First-principles data

compound  space group  system  theory  bulk modulus [GPa]  measured
InAl2SbAs2  I-4m2  -  PET-OMat-S+D3(BJ) (machine-learned potential)  60  -
hexagonal Li-Ir compound LiIr  P$\bar{6}$m2  -  PET-OMAD-S (machine-learned potential)  149  -
orthorhombic Al$_{3}$PSb$_{2}$  Imm2  -  PET-OMAD-S (machine-learned potential)  59  -
Ti4CN3  Pm-3m  -  PET-OMAD-S (machine-learned potential)  280  -
rock-salt BrCs  -  -  LDA  17  BrCs (Pm-3m): bulk modulus = 15.8 GPa (295 K, average of room-temperature measurements in Landolt-Börnstein)
tetragonal Sr$_{2}$ZnN$_{2}$ (strontium zinc nitride)  I4/mmm  -  PBEsol  73  -
W2CSi  P-6m2  -  r2SCAN  298  -
cristobalite-like BO$_{4}$P  -  +1% (100) biaxial strain  PBEsol  53  BO4P (I-4): bulk modulus = 56 GPa (powder, high-pressure X-ray diffraction)
calcite-type BGaO$_{3}$  R$\bar{3}$c  -  PET-OMat-S (machine-learned potential)  177  -
Mg3LuSc2  P-3m1  -  PET-OMAD-S (machine-learned potential)  47  -
tetragonal HfNbC$_{2}$ (hafnium niobium carbide)  I4$_{1}$/amd  -  PET-OMAD-S (machine-learned potential)  253  -
B2 MgAu  Pm-3m  -  LDA  111  -
CsCl-type FeTi  -  -  LDA  227  -
rutile F$_{2}$Mg  P4$_{2}$/mnm  -  PBEsol  101  bulk modulus = 100.99 GPa (rutile, single crystal, 298 K, adiabatic, Hill average from single-crystal constants, ultrasonic pulse)
cubic Sc$_{3}$InC (scandium indium carbide)  Pm$\bar{3}$m  lattice fixed to that of Ti$_{3}$InC  PET-OMAD-S (machine-learned potential)  212  -
trigonal MgHg$_{2}$Te$_{3}$ (magnesium mercury telluride)  P3m1  -  LDA  44  -